When BaTiO3 (R3m) is measured, the volume is 12.85 Å³/atom (diffraction). SevenNet-l3i5 (machine-learned potential) gives hexagonal BaTiO3 (P63/mmc, No. 194) a mean atomic volume of 14.0 Å³/atom.

SevenNet-l3i5 (machine-learned potential) gives trigonal W2MoTaN4 (P3m1, No. 156) (-2.4% uniaxial strain along [1-100]) a mean atomic volume of 10.4 Å³/atom.

PET-OMat-S (machine-learned potential) predicts that trigonal In6As5Sb (P3m1, No. 156) (-3% biaxial strain in the (11-20) plane) has a mean atomic volume of 29.6 Å³/atom.

DFT-r2SCAN gives monoclinic PdNi7Ge4Si4 (Pm, No. 6) (+0.75% biaxial strain in the (001) plane) a mean atomic volume of 13.1 Å³/atom.